Simulation summary

sodium hexafluoroniobate (NaNbF6) (Fm-3m, No. 225)
functional: AFQMC on the volume (with the RPA's size correction)
volume from auxiliary-field quantum Monte Carlo: 17.93 A^3/atom
AFQMC volume correction: -1.5 %

CaCuSeF (P4/nmm, No. 129)
functional: AFQMC on the volume (with the RPA's size correction)
volume from auxiliary-field quantum Monte Carlo: 16.50 A^3/atom
AFQMC volume correction: 1.1 %
bulk modulus from auxiliary-field quantum Monte Carlo: 60 GPa

ThAg2P2 (P-3m1, No. 164)
functional: AFQMC on the volume (with the RPA's size correction)
volume from auxiliary-field quantum Monte Carlo: 20.95 A^3/atom
AFQMC volume correction: -0.6 %
bulk modulus from auxiliary-field quantum Monte Carlo: 89 GPa

MgBePN3 (Cc)
functional: AFQMC on the volume (with the RPA's size correction)
volume from auxiliary-field quantum Monte Carlo: 9.20 A^3/atom
AFQMC volume correction: 0.3 %
bulk modulus from auxiliary-field quantum Monte Carlo: 196 GPa

NaAcAlNbO6 (R3, No. 146)
functional: AFQMC on the volume (with the RPA's size correction)
volume from auxiliary-field quantum Monte Carlo: 11.79 A^3/atom
AFQMC volume correction: 0.0 %
bulk modulus from auxiliary-field quantum Monte Carlo: 188 GPa

Fr2Te (Fm-3m, No. 225)
functional: AFQMC on the volume (with the RPA's size correction)
volume from auxiliary-field quantum Monte Carlo: 60.61 A^3/atom
AFQMC volume correction: -0.2 %
bulk modulus from auxiliary-field quantum Monte Carlo: 11 GPa

sodium hexafluoroantimonate(V) (NaSbF6) (Fm-3m, No. 225)
functional: AFQMC on the volume (with the RPA's size correction)
volume from auxiliary-field quantum Monte Carlo: 17.72 A^3/atom
AFQMC volume correction: -1.5 %
bulk modulus from auxiliary-field quantum Monte Carlo: 29 GPa
expt.: volume 17.13 Å³/atom (diffraction)

MgSnP2 (I-42d)
functional: AFQMC on the volume (with the RPA's size correction and r2SCAN's curve)
volume from auxiliary-field quantum Monte Carlo: 24.63 A^3/atom
bulk modulus from auxiliary-field quantum Monte Carlo: 67 GPa